Simulation summary

## monoclinic indium tantalate(0 1 0) slab, film thickness 11.6 Å
BLYP results
ionization potential: 6.70 eV

## CaPbHfTiO6 (Pm)
DFT (PBEsol) results
mean distance from Ti to its 5 nearest neighbours: 1.932 Å
mean distance from Hf to its 5 nearest neighbours: 2.034 Å

## ordered W0.5Mo0.5O3 (P4mm), Ta_W, substitution level 1/4
DFT (PBE) results
lattice constant a: 5.358 Å
lattice constant c: 4.059 Å
mean distance from the doped site to its 5 nearest neighbours: 1.948 Å
change in volume per atom: 0.839 %

## SrAlGeH (P3m1), neutral V_Sr, calculated in a cell of 36 atoms
r2SCAN meta-GGA results
mean outward shift of the defect site's first shell of neighbours: 0.010 Å
largest shift of a host atom: 0.137 Å

## NiFe(1 1 0) slab (P4/nmm), film thickness 7.0 Å
DFT-LDA results
density of states within about 0.2 eV of the Fermi level: 1.132 states/eV per atom
spin polarisation near the Fermi level: -62.96 %
largest spin moment on one atom: 2.960 μB

## tetradymite-type Bi2Te2Se, atomically thin sheet, 3-layer-thick film
r2SCAN meta-GGA results
ionization potential: 5.29 eV

## Ta2O5 (tantalum pentoxide) (Pmmn), (0 1 0) slab, film thickness 19.5 Å
RPBE results
remark: doubtful: it includes the strain energy of another functional's geometry
surface energy: 0.39 J/m²

## ZnO (zinc oxide), (10-10) slab, film thickness 8.4 Å
DFT (PBEsol) results
ionization potential: 5.86 eV
lab value: ionisation energy 7.82 eV ((10-10) face)

## Y2Pt2BiSb (R3m), Pb_Sb, substitution level 1/4
DFT (PBE) results
substitution energy: 0.97 eV

## β-tin nitride(0001) slab (P6_3/m), film thickness 8.7 Å
r2SCAN meta-GGA results
calculated band gap: 0.33 eV
lab value: bulk Sn3N4 (γ, spinel, Fd-3m): band gap 1.55 eV

## Zr2PbSi(1 0 0) slab (Pmn2_1), film thickness 8.0 Å
DFT (PBE) results
mean distance to the nearest neighbour: 2.755 Å
distance between the film's outermost nuclei: 6.612 Å
shortest distance between two atoms: 2.687 Å

## MoSSe (Cm)
PBE+D3(BJ) results
mean spacing of the layers: 6.178 Å

## tetragonal barium titanate (P4mm)
MACE-MPA-0 (machine-learned potential) results
volume: 13.4 Å³ per atom
lab value: volume 12.86 Å³/atom (diffraction)

## CdMnS2 (Pmn2_1)
DFT (PBE) results
net moment: 1.25 μB per atom

## beta-silicon nitride, C_N (site 1 of 2), doped with 6.25% carbon
PBE0@PBE results
calculated widest gap near the Fermi level: 2.464 eV
calculated gap between filled and empty levels: 2.381 eV
net spin moment of the cell: 1 μB
largest spin moment on one atom: 0.227 μB
lab value: undoped Si3N4 (amorphous): band gap 5.0 eV (approximate value)

## Zr2TiN3(10-10) slab (P-3m1), film thickness 5.5 Å
DFT (PBE) results
remark: doubtful: it includes the strain energy of another functional's geometry
surface energy: 2.68 J/m²

## Ba3Si4 (P4_2/mnm), neutral V_Si (3-fold site), 28-atom supercell, Ba-rich conditions
DFT (PBEsol) results
defect formation energy: 0.09 eV

## Sn2SiGe3 (Cm)
r2SCAN meta-GGA results
energy of formation: 0.06 eV per atom

## ordered Sc0.5Al0.5N(11-20) slab (R3m), film thickness 6.6 Å
DFT (PBE) results
ionization potential: 4.29 eV

## Co2HfSi2(1 0 0) slab (I4/mmm), film thickness 7.5 Å
optB86b-vdW results
remark: doubtful: it includes the strain energy of another functional's geometry
surface energy: 2.89 J/m²

## SrCaPb2Ti4O12 (I4/mmm)
DFT (PBE) results
remark: doubtful: the cell and its end members may not have kept one structure
energy of mixing from SrPbTi2O6 and CaPbTi2O6 in the P4/mmm structure: 0.710 meV/atom

## Ta4C5 (I4/m), (001) surface, 4.4 Å film
DFT (PBE) results
surface energy: 1.49 J/m²

## Ga5SbP3As (P1)
DFT (PBE) results
mean distance from Sb to its 4 nearest neighbours: 2.635 Å

## Ti2HfCN2(0 0 1) slab (Immm), film thickness 13.9 Å
DFT (PBE) results
work function: 3.21 eV

## CsHgF3 (P4/mmm), neutral V_Hg, biaxial ε_∥ = -1.2% on (001), 30 atoms/cell
HSE06 hybrid DFT results
remark: doubtful: the moment doesn't fit the electron count, so bands are partly filled on this k-mesh
calculated widest gap near the Fermi level: 2.820 eV
calculated gap between filled and empty levels: 0.000 eV
net spin moment of the cell: 1 μB
largest spin moment on one atom: 0.173 μB

## AlN (aluminum nitride), (10-10) slab, film thickness 10.8 Å
DFT (PBE) results
remark: doubtful: it includes the strain energy of another functional's geometry
surface energy: 2.20 J/m²

## ordered In0.8Ga0.2As (Imm2)
DFT (PBE) results
bulk modulus: 50 GPa

## ordered In0.5Ga0.5Se (Cm), atomically thin sheet, 1-layer
MACE-MPA-0+D3(BJ) (machine-learned potential) results
cleavage energy: 0.29 J/m²

## Ti3CrN4 (P4/mmm)
r2SCAN meta-GGA results
volume: 9.4 Å³ per atom

## PbAs2O6 (P-31m)
MACE-MPA-0 (machine-learned potential) results
volume: 13.3 Å³ per atom

## Al2O3 (alumina) (P3_121), (0001) slab, film thickness 11.0 Å
HSE06@PBE results
calculated smallest direct gap: 5.399 eV
lab value: bulk Al2O3 (sapphire, R-3c): band gap 9.0 eV

## In2Al4PAs5 (P3m1), Be_Al (next to 2 Al, 3 As and 3 P), substitution level 1/12
DFT (PBEsol) results
density of states within about 0.4 eV of the Fermi level: 0.338 states/eV per atom